Simulation summary

formula  space group  method  result  experiment
hexagonal MgCd2Se3  P63mc  PET-OMAD-S+D3(BJ) (machine-learned potential)  C44 10.48 GPa; polycrystalline Poisson's ratio ν (Hill average) 0.396; polycrystalline longitudinal sound velocity 3.697 km/s; v_t (polycrystal) 1.532 km/s; Debye temperature derived from elastic moduli 172.8 K  -
rhombohedral In2PAs  R3m  PBE  C44 24.41 GPa; polycrystalline Poisson's ratio ν (Hill average) 0.282; H_V (empirical estimate) 4.122 GPa; polycrystalline longitudinal sound velocity 4.250 km/s; v_t (polycrystal) 2.342 km/s; Debye temperature derived from elastic moduli 255.9 K  -
Cd3SSe2  P-3m1  MACE-MPA-0 (machine-learned potential)  C44 29.25 GPa; polycrystalline Poisson's ratio ν (Hill average) 0.306; polycrystalline longitudinal sound velocity 3.903 km/s; v_t (polycrystal) 2.063 km/s; Debye temperature derived from elastic moduli 242.4 K  -
tetragonal SrAg2Zn2  I4/mmm  PET-OMAD-S (machine-learned potential)  C44 21.80 GPa; polycrystalline Poisson's ratio ν (Hill average) 0.381; polycrystalline longitudinal sound velocity 3.366 km/s; v_t (polycrystal) 1.476 km/s; Debye temperature derived from elastic moduli 180.4 K  -
tetragonal Cd6STe5  P-4m2  PET-MAD-S 1.6 (machine-learned potential)  C44 19.03 GPa; polycrystalline Poisson's ratio ν (Hill average) 0.350; polycrystalline longitudinal sound velocity 3.243 km/s; v_t (polycrystal) 1.556 km/s; Debye temperature derived from elastic moduli 161.8 K  -
rhombohedral Mn2Ni4ZnSi  R-3m  SevenNet-l3i5 (machine-learned potential)  C44 38.02 GPa  -
trigonal InGaAlN3  P3m1  PET-OMat-S (machine-learned potential)  C44 73.17 GPa; polycrystalline Poisson's ratio ν (Hill average) 0.262; H_V (empirical estimate) 13.05 GPa; polycrystalline longitudinal sound velocity 6.980 km/s; v_t (polycrystal) 3.964 km/s; Debye temperature derived from elastic moduli 561.5 K  -
tetragonal In2NP  P-4m2  LDA  C44 45.72 GPa; polycrystalline Poisson's ratio ν (Hill average) 0.330; H_V (empirical estimate) 5.651 GPa; polycrystalline longitudinal sound velocity 5.040 km/s; v_t (polycrystal) 2.541 km/s; Debye temperature derived from elastic moduli 314.2 K  -
tetragonal Be3ZnO4  I-42m  MACE-MPA-0 (machine-learned potential)  C44 143.8 GPa; polycrystalline Poisson's ratio ν (Hill average) 0.262; polycrystalline longitudinal sound velocity 8.918 km/s; v_t (polycrystal) 5.063 km/s; Debye temperature derived from elastic moduli 832.0 K  -
BaSrTa2O6  P4/mmm  PBEsol  C44 64.49 GPa; polycrystalline Poisson's ratio ν (Hill average) 0.298; polycrystalline longitudinal sound velocity 6.114 km/s; v_t (polycrystal) 3.282 km/s; Debye temperature derived from elastic moduli 461.4 K  -
rhombohedral AgInTe2  R3m  MACE-MPA-0 (machine-learned potential)  C44 4.63 GPa; polycrystalline Poisson's ratio ν (Hill average) 0.402; polycrystalline longitudinal sound velocity 2.791 km/s; v_t (polycrystal) 1.130 km/s; Debye temperature derived from elastic moduli 116.2 K  AgInTe2 (I-42d): longitudinal speed of sound = 3.12 km/s (at room temperature, by ultrasonic pulse-echo, on a polycrystal), transverse speed of sound = 1.504 km/s (polycrystal, 295 K, ultrasonic pulse-echo); AgInTe2 (chalcopyrite, I-42d): Debye temperature = 156 K (calorimetric, 0 K value, low-temperature specific heat)
AgCuGa  R3m  PET-OMAD-S (machine-learned potential)  C44 38.17 GPa; polycrystalline Poisson's ratio ν (Hill average) 0.354; polycrystalline longitudinal sound velocity 4.136 km/s; v_t (polycrystal) 1.965 km/s; Debye temperature derived from elastic moduli 269.2 K  -
rhombohedral InGa2AlO6  R3  SevenNet-0 (machine-learned potential)  C44 60.34 GPa; polycrystalline Poisson's ratio ν (Hill average) 0.324; polycrystalline longitudinal sound velocity 6.843 km/s; v_t (polycrystal) 3.492 km/s; Debye temperature derived from elastic moduli 532.1 K  -
wurtzite H4NF  -  PET-MAD-S 1.6 (machine-learned potential)  C44 4.44 GPa; polycrystalline Poisson's ratio ν (Hill average) 0.423; polycrystalline longitudinal sound velocity 6.178 km/s; v_t (polycrystal) 2.255 km/s; Debye temperature derived from elastic moduli 353.4 K  -
hexagonal Ag9InSn2  P-6m2  PET-OMat-S (machine-learned potential)  C44 10.00 GPa  -
rhombohedral Mo2CSi  R-3m  PET-MAD-S 1.6 (machine-learned potential)  C44 123.1 GPa; polycrystalline Poisson's ratio ν (Hill average) 0.345; polycrystalline longitudinal sound velocity 6.320 km/s; v_t (polycrystal) 3.077 km/s; Debye temperature derived from elastic moduli 440.9 K  -
body-centered cubic Na  -  PBEsol  C44 6.22 GPa; polycrystalline Poisson's ratio ν (Hill average) 0.343  C44 = 4.19 GPa (single crystal, 299 K, adiabatic), Poisson's ratio = 0.342 (bcc)
tetragonal Ba2NbSnO6  P4/mmm  SevenNet-l3i5 (machine-learned potential)  C44 71.03 GPa; polycrystalline Poisson's ratio ν (Hill average) 0.254; polycrystalline longitudinal sound velocity 6.016 km/s; v_t (polycrystal) 3.457 km/s; Debye temperature derived from elastic moduli 466.7 K  -
InN  -  PBEsol  C44 47.75 GPa; polycrystalline Poisson's ratio ν (Hill average) 0.325; H_V (empirical estimate) 8.120 GPa; polycrystalline longitudinal sound velocity 5.479 km/s; v_t (polycrystal) 2.789 km/s; Debye temperature derived from elastic moduli 373.4 K  Vickers hardness = 11.2 GPa, Debye temperature = 660 K (wurtzite, calorimetric, calorimetry); InN (P63mc): C44 = 55 GPa (film, grazing-incidence inelastic x-ray scattering)
GaAlNP  P3m1  PET-OMat-S (machine-learned potential)  C44 41.73 GPa  -
tetragonal YGaN2  P4/mmm  PBEsol  C44 102.5 GPa; polycrystalline Poisson's ratio ν (Hill average) 0.240; polycrystalline longitudinal sound velocity 7.052 km/s; v_t (polycrystal) 4.125 km/s; Debye temperature derived from elastic moduli 587.8 K  -
In4GaSb5  I-4m2  PET-OMAD-S (machine-learned potential)  C44 27.36 GPa; polycrystalline Poisson's ratio ν (Hill average) 0.295; H_V (empirical estimate) 3.005 GPa; polycrystalline longitudinal sound velocity 3.474 km/s; v_t (polycrystal) 1.875 km/s; Debye temperature derived from elastic moduli 193.5 K  -
trigonal InGaAlAs3  P3m1  SevenNet-0 (machine-learned potential)  C44 17.85 GPa; polycrystalline Poisson's ratio ν (Hill average) 0.317; H_V (empirical estimate) 3.329 GPa; polycrystalline longitudinal sound velocity 4.173 km/s; v_t (polycrystal) 2.161 km/s; Debye temperature derived from elastic moduli 244.4 K  -
Ti  Fm-3m  LDA  C44 52.86 GPa  -